Simulation summary

At the PBEsol level, NaRuF6 (R-3, rhombohedral) ((0001) plane strained biaxially by +1%) (remark: doubtful: two programs disagree under PBEsol) shows an average volume per atom of 17 A^3/atom.

According to rVV10, ordered SnSe0.25S0.75 (Cm, monoclinic) has an average volume per atom of 26 A^3/atom.

At the vdW-DF-C09 level, rock-salt indium(III) phosphide shows an average volume per atom of 21 A^3/atom. In the lab, InP (F-43m) shows a volume of 25.03 Å³/atom (diffraction).

At the r²SCAN level, Tl2Ga2AlN5 (R3m) shows an average volume per atom of 13 A^3/atom.

According to HSE06, LaCu2Zn2 (I4/mmm, tetragonal) ((110) plane strained biaxially by +2%) has an average volume per atom of 19 A^3/atom.

According to LDA, ZrMgSi (P-6m2, hexagonal) has an average volume per atom of 18 A^3/atom.

According to vdW-DF3-opt1, Hf2Pb (I4/mmm, tetragonal) has an average volume per atom of 22 A^3/atom.

At the PET-MAD-S 1.6 (machine-learned potential) level, Rb3TeF (Pm-3m) shows an average volume per atom of 33 A^3/atom.

According to MACE-MPA-0 (machine-learned potential), MgRh2Al (P4/mmm, tetragonal) has an average volume per atom of 14 A^3/atom.

At the vdW-DF-cx level, Sc2IrAg (Fm-3m, cubic) shows an average volume per atom of 18 A^3/atom.

According to PET-MAD-S 1.6 (machine-learned potential), In2GaTe3 (P-3m1, trigonal) has an average volume per atom of 29 A^3/atom.

At the r2SCAN+SOC level, LaCo2B2 (I4/mmm, tetragonal) (3 GPa) shows an average volume per atom of 13 A^3/atom.